DFT results

PBEsol run on IrOsSe6Sr (space group P312) finished: atomic volume = 23 Å³ per atom
HSE06 run on C4Cr2SiTi (space group P3m1) finished: atomic volume = 11 Å³ per atom
r2SCAN run on wurtzite AlAs (space group P63mc) finished: atomic volume = 23 Å³ per atom; vs experiment: AlAs (F-43m): volume 22.67 Å³/atom (diffraction)
PBEsol run on Ta2Se3 (space group P21/m) finished: atomic volume = 19 Å³ per atom
rVV10 run on BiGa3SeTe5 (space group Cm) finished: atomic volume = 32 Å³ per atom
r2SCAN run on GeZr (space group Cmcm) finished: atomic volume = 19 Å³ per atom
HSE06 run on As2Ge2NbTi (space group P4mm) finished: atomic volume = 17 Å³ per atom
LDA run on AlAuTi (space group F-43m) finished: atomic volume = 18 Å³ per atom
PBEsol run on AgPSr (space group P-6m2) finished: atomic volume = 23 Å³ per atom; vs experiment: AgPSr (P63/mmc): volume 23.09 Å³/atom (diffraction)
PBEsol run on NaY2AgSe4 (space group P2/m), at 3 GPa finished: atomic volume = 23 Å³ per atom
vdW-DF3-opt1 run on Ba2Cd3Ge4Mg (space group C222) finished: atomic volume = 24 Å³ per atom
HSE12+SOC run on Nb4N2SnS (space group P-6m2) finished: atomic volume = 14 Å³ per atom
HISS run on Pd3Pt6ScY2 (space group C2/m) finished: atomic volume = 17 Å³ per atom
Stillinger-Weber (force field) run on Cd2HgS3SeZn (space group Pm) finished: atomic volume = 24 Å³ per atom
LDA run on CoCrFeSn (space group F-43m) finished: atomic volume = 12 Å³ per atom
WC run on GePbSn8 (space group P4/m) finished: atomic volume = 27 Å³ per atom
optB88-vdW run on S4Se6Sn4Ti (space group P3m1), +2.25% biaxial strain in the (0001) plane finished: atomic volume = 25 Å³ per atom
EAM (force field) run on Ag2AuZr (space group I4/mmm) (remark: doubtful: it relaxed to a cell whose proportions differ from the given one's by over 8%) finished: atomic volume = 19 Å³ per atom
r2SCAN+SOC run on Ge2Sn (space group P-3m1), -1% biaxial strain in the (0001) plane finished: atomic volume = 26 Å³ per atom
MACE-MPA-0 (machine-learned potential) run on BeHg4S4Se (space group R3m) finished: atomic volume = 25 Å³ per atom
SevenNet-0 (machine-learned potential) run on Zr2TiVN4 (space group I4/mmm) (remark: not the ground state) finished: atomic volume = 11 Å³ per atom
PBEsol run on Al3Ca3NiSi2 (space group P-62m) finished: atomic volume = 19 Å³ per atom
r2SCAN run on In2Mg3Se6 (space group R3) finished: atomic volume = 28 Å³ per atom
r2SCAN run on Br4I2MgScTl (space group C2) finished: atomic volume = 36 Å³ per atom
vdW-DF-C09 run on GaHfRh2 (space group I4/mmm) finished: atomic volume = 15 Å³ per atom
HSE06+D3 run on α-Cl2Mg finished: atomic volume = 23 Å³ per atom; vs experiment: volume 21.88 Å³/atom (diffraction)
vdW-DF2 run on CdSn3O4 (space group Amm2), -1% biaxial strain in the (001) plane finished: atomic volume = 21 Å³ per atom
HSE06 run on BaNi3 (space group R-3m), -1% uniaxial strain along [0001] finished: atomic volume = 19 Å³ per atom
r2SCAN run on AuLaMgZn (space group Imm2) finished: atomic volume = 22 Å³ per atom
r2SCAN run on CGe2Si2Sn (space group I-4m2) finished: atomic volume = 19 Å³ per atom
GAM run on SnV6W (space group Pm-3) finished: atomic volume = 15 Å³ per atom
PBEsol run on C4NbW3 (space group Amm2) finished: atomic volume = 11 Å³ per atom